Computed values

Formula & Symmetry & Case & Theory & Remark & Result & experimental value \\
\hline
Al2Sc6CN & Fm-3m & +2.4% uniaxial strain along [111], other dimensions held & GGA-PBEsol & - & electron-phonon resistivity at 300 K 23.2 micro-ohm cm & - \\
NiAu3 & P63/mmc & - & r²SCAN & - & E_f 0.11 eV/atom & - \\
Hf4WCr & P4/mmm & - & HSE06 & without LO-TO splitting & highest phonon wavenumber at q = 0 (without LO–TO splitting) 180 1/cm & - \\
HfGe2 & Cmcm & +0.75% biaxial strain in the (001) plane & r²SCAN & - & theoretical electronic band gap 0.00 eV & unstrained HfGe2 (Cmcm): band gap 0 eV (a metal, no gap) \\
Mo2Se3Te & P-6m2 & - & PET-OMAD-S+D3(BJ) (machine-learned potential) & without LO-TO splitting & highest phonon wavenumber at q = 0 (without LO–TO splitting) 350 1/cm & - \\
SrGaAlTe4 & P4/nbm & - & HSE06 & - & electron band mass 0.20 m_e & - \\
YAcRb2Te4 & P2/m & - & r²SCAN & - & volume per atom 40.9 A^3/atom & - \\
CsCl-type FeSi & - & at 3 GPa & r²SCAN & - & volume per atom 10.0 A^3/atom & - \\
La3Cs3Te2S4 & P1 & - & LDA & doubtful & electron band mass 0.72 m_e & - \\
ZnCd3Se2Te2 & Amm2 & - & r²SCAN & - & volume per atom 30.3 A^3/atom & - \\
CuZn2 & P4/nmm & -3.6% biaxial strain in the (001) plane, other dimensions held & GGA-PBEsol & - & lowest Γ-point phonon frequency excluding acoustic modes (imaginary reported as negative) 92.48 1/cm & - \\
Zn2Pd2MgBa & P-3m1 & - & HSE06 & - & lowest Γ-point phonon frequency excluding acoustic modes (imaginary reported as negative) 57.74 1/cm & - \\
TiCu3 & Fm-3m & - & HSE06 & - & bulk modulus B0 140 GPa & - \\
ZnMg3Se4 & R-3m & at 10 GPa & BLYP & - & volume per atom 18.8 A^3/atom & - \\
AgNaCu2Se2 & P-3m1 & - & GGA-PBEsol & - & E_f -0.33 eV/atom & - \\
SnRh2Cr & I4/mmm & +2% uniaxial strain along [110] & TM & - & average DOS within approximately ±0.4 eV of the Fermi level 0.568 states/eV per atom; highest spin magnetic moment among all atomic sites 2.906 μB & - \\
calcium ferrite-type In2SrO4 & - & -1% biaxial strain in the (010) plane & M05 & - & theoretical electronic band gap 4.51 eV & unstrained In2SrO4 (tunnel structure, Pnma): band gap 3.6 eV \\
NaLi3Cl3Br & Pm-3m & - & LDA & - & mean electronic dielectric constant ε∞ 3.025; long-wavelength index of refraction (isotropic average) 1.739; signed birefringence (nε − nω) 0.000 & - \\
AlGa2BAs4 & R3m & - & HSE06 & - & theoretical electronic band gap 0.82 eV & - \\
WB4 & P63/mmc & - & TM & - & volume per atom 8.2 A^3/atom & - \\
Zn2TiSnO6 & R3 & - & DD-PBE0 & - & theoretical electronic band gap 4.67 eV & - \\
PdCoGe4 & R-3m & - & HSE06 & - & lowest Γ-point phonon frequency excluding acoustic modes (imaginary reported as negative) 60.76 1/cm & - \\
AgTi2ZrN & P4/mmm & -1% uniaxial strain along [110] & PET-OMAD-S (machine-learned potential) & - & volume per atom 14.9 A^3/atom & - \\
Au2AgCu2Sn & P-4m2 & - & HSE06 & - & E_f 0.14 eV/atom & - \\
Al4RuCuCo6 & I4mm & - & BEEF-vdW & - & volume per atom 12.1 A^3/atom & - \\
WCdBa2O6 & I4/m & at 2 GPa & SevenNet-l3i5 (machine-learned potential) & - & volume per atom 15.1 A^3/atom & - \\
wurtzite BAs & P63mc & - & r²SCAN & - & lowest Γ-point phonon frequency excluding acoustic modes (imaginary reported as negative) 138.9 1/cm; average κL at 300 K 1061 W/(m K); lattice contribution to the thermal conductivity normal to the c axis at 300 K 1145 W/(m K); c-axis component of the lattice thermal conductivity tensor at 300 K 891.1 W/(m K); isotopically pure lattice thermal conductivity κ_pure at 300 K, averaged over x, y and z 1222 W/(m K) & BAs (F-43m): thermal conductivity 1160 W/(m K) (295 K, time-domain thermoreflectance), thermal conductivity 1320 W/(m K) (295 K); BAs (zincblende, F-43m): thermal conductivity 1200 W/(m K) (single crystal, two-step CVT growth) \\
PbIn2SrCl6 & R3 & - & vdW-DF & - & volume per atom 36.1 A^3/atom & - \\
Bi4Sr3BaCs4 & I-42m & +1.6% biaxial strain in the (001) plane, other dimensions held & HSE06 & - & theoretical electronic band gap 1.09 eV & - \\
Ni2Cu2Ti & I4/mmm & on the lattice of TiCu2Al2 & r²SCAN & - & magnetization M 0.46 μB/atom & - \\
AlPd2Y & P63/mmc & at 9 GPa & PET-OMAD-S (machine-learned potential) & without LO-TO splitting & highest phonon wavenumber at q = 0 (without LO–TO splitting) 328 1/cm & - \\
In2CoPd & Fm-3m & - & HSE06 & without LO-TO splitting & highest phonon wavenumber at q = 0 (without LO–TO splitting) 158 1/cm & - \\